compound & space group & case & method & remark & result & expt. \\
\hline
NbS2 & C2/m & - & rVV10 & - & average volume per atom 19.9 Å3/atom & - \\
orthorhombic Rb2K2SrCa3Sb4 & Fmm2, no. 42 & - & r2SCAN & doubtful: two programs disagree under PBEsol & hole conductivity effective mass (directional harmonic mean) 2.492 m0 & - \\
Al6P2As3Sb & P-4m2 & - & r2SCAN & - & crystallographic density Dx 3.423 g/cc; average nearest-neighbor distance 2.446 Å; a-axis lattice constant 4.027 Å; unit cell dimension c 17.06 Å; avg. NN distance at the Al site (4 neighbors) 2.466 Å & - \\
rhombohedral RbKBaSrBr6 & R3, no. 146 & - & WC & - & calculated energy band gap 4.60 eV & - \\
orthorhombic Ba2Zn3 & Immm, no. 71 & - & HSE06 & - & calculated energy band gap 0.00 eV & - \\
hexagonal Ti6InSn & P-6m2, no. 187 & - & PBEsol & - & bulk modulus K 122 GPa & - \\
rhombohedral Sb & R-3m, no. 166 & - & optB88-vdW & - & average volume per atom 32.1 Å3/atom & volume 30.14 Å³/atom (diffraction) \\
Co2VSi2 & I4/mmm & - & MS2 & doubtful: it includes the strain energy of another functional's geometry & heat of formation -0.23 eV per atom & - \\
orthorhombic PbSi3CGe3 & Pmm2, no. 25 & +2.4% biaxial strain in the (100) plane & r2SCAN & - & density of states within about 0.2 eV of the Fermi energy 0.018 states/eV per atom; total energy per atom referenced to zero strain 13.66 meV per atom; mean biaxial stress (tension positive) 4.294 GPa & - \\
orthorhombic Sc3Pt2Ga & Immm, no. 71 & - & MACE-MPA-0 (machine-learned potential) & - & average volume per atom 19.0 Å3/atom & - \\
trigonal HgZn3S2Te2 & P3m1, no. 156 & - & r2SCAN & without LO-TO splitting & top zone-centre optical mode 313 cm^-1 & - \\
tetragonal Pt4Ni3PdSi4 & I-42m, no. 121 & - & PET-OMat-S (machine-learned potential) & - & bulk modulus K 202 GPa & - \\